First-principles data

crystal  space group  case  observed  method  volume per atom [Å3/atom]
Cu4Pb2SeSTe4  Cm  -  -  DFT-PBEsol  27
tungsten molybdenum nitride WMo$_{5}$N$_{3}$  P3m1  biaxially strained by +3% in the (0001) plane  -  r2SCAN+SOC  12
C$_{4}$H$_{4}$N$_{8}$  P2$_{1}$/c  -  volume = 10.18 Å³/atom (100 K, diffraction)  PET-MAD-S 1.6+D3(BJ) (machine-learned potential)  10
C4Cl2F6Te  C2/c  -  -  r2SCAN+D3(BJ)  17
Ru2P2SeS  P-1  P-1 order with 36% unlike pairs  -  DFT-r2SCAN  16
intermetallic IrCoRhAl$_{4}$  Amm2  biaxially strained by +2% in the (001) plane  -  BEEF-vdW  15
yttrium germanide Y$_{4}$Ge$_{3}$  I$\bar{4}$3d  at p = 1.5 GPa  -  DFT-r2SCAN  24
Ta3Mo4  I4/mmm  -  -  PET-OMat-S (machine-learned potential)  17
lithium manganese chloride Li$_{2}$MnCl$_{4}$  I$\bar{4}$2m  biaxially strained by +0.8% in the (001) plane  -  DFT-PBEsol  24
CuAuInAlTe4  I-4  +1.6% biaxial strain in the (110) plane  -  optPBE-vdW  32
strontium palladium hydride Sr$_{2}$PdH$_{4}$  I4/mmm  -  -  DFT-HSE06  15
C$_{5}$H$_{5}$Cl$_{3}$Zr  P2$_{1}$/m  at p = 1.5 GPa  -  HSE06+D3  14
sodium copper vanadium sulfide NaCu$_{2}$VS$_{4}$  P$\bar{4}$2m  -  -  SevenNet-l3i5 (machine-learned potential)  25
ordered Ga$_{0.5}$Al$_{0.5}$Sb$_{0.25}$As$_{0.75}$  P3m1  -  -  DFT-r2SCAN  24
UFe₂Ge₂  I4/mmm  uniaxial [001] strain of +2%  -  DFT-PBEsol  15
gold scandium indium sulfide Au$_{2}$ScInS$_{4}$  P222$_{1}$  -  -  PET-MAD-S 1.6 (machine-learned potential)  24